Simulation summary

compound & symmetry & system & theory & remark & result & lab value \\
\hline
CaTiO3 & R3m & - & GGA-PBE & - & directionally averaged hole effective mass (harmonic mean) 1.299 mₑ & - \\
ordered Si$_{0.5}$Ge$_{2.5}$N$_{4}$ & Pm & +1.6% biaxial strain in the (001) plane, other dimensions held & RPBE & - & electron effective mass m* 0.29 mₑ & - \\
Ba$_{2}$HgB$_{2}$O$_{6}$ & R$\bar{3}$m & - & mBJ & doubtful & directionally averaged hole effective mass (harmonic mean) 1.614 mₑ & - \\
CaMgGe & F$\bar{4}$3m & - & SevenNet-0 (machine-learned potential) & - & lowest q = 0 optical phonon frequency ν$_{opt}$ (minus sign if imaginary) 180.5 cm-1 & - \\
Li$_{3}$TaNb$_{2}$O$_{9}$ & Cm & - & HSE06@PBE & - & calculated E$_{gap}$ 4.59 eV & - \\
Al$_{2}$NP & R$\bar{3}$m & +1.5% uniaxial strain along [1-100] & LDA (VWN) & - & density of electronic states g(E) within roughly 0.2 eV on either side of the Fermi level 0.204 states/eV per atom; Fermi velocity averaged over the Fermi surface 8.190 10⁵ m/s & - \\
Ti$_{2}$HfCN$_{2}$ & P3m1 & -1.5% biaxial strain in the (11-20) plane & PET-OMAD-S (machine-learned potential) & - & atomic volume 10.0 Å³ per atom & - \\
HfPtSi$_{2}$ & Pmn2$_{1}$ & -3.6% biaxial strain in the (001) plane & PW91 & - & density of electronic states g(E) within roughly 0.2 eV on either side of the Fermi level 0.333 states/eV per atom & - \\
WHfS$_{2}$Te$_{2}$ & P3m1 & on the lattice of WMoS2Te2 & rev-vdW-DF2 & - & density of electronic states g(E) within roughly 0.2 eV on either side of the Fermi level 0.538 states/eV per atom & - \\
LuAl$_{3}$O$_{6}$ & R3 & - & GGA-PBE & without LO-TO splitting & highest optical phonon frequency at Γ 709 cm-1 & - \\
ordered Mg$_{0.75}$Zn$_{0.25}$O & R$\bar{3}$m & - & WC & - & G$_{Hill}$ 111.5 GPa; VRH Young's modulus 271.6 GPa; second-order elastic constant C$_{11}$ 314.8 GPa; second-order elastic constant C$_{12}$ 79.92 GPa; second-order elastic constant C$_{13}$ 79.40 GPa & - \\
SnSSe & P6$_{3}$mc & +1.5% biaxial strain in the (0001) plane & PBE+D3 & - & calculated E$_{gap}$ 0.46 eV & SnSSe (alloy, P-3m1): band gap = 1.59 eV (nanostructure, diffuse reflectance) \\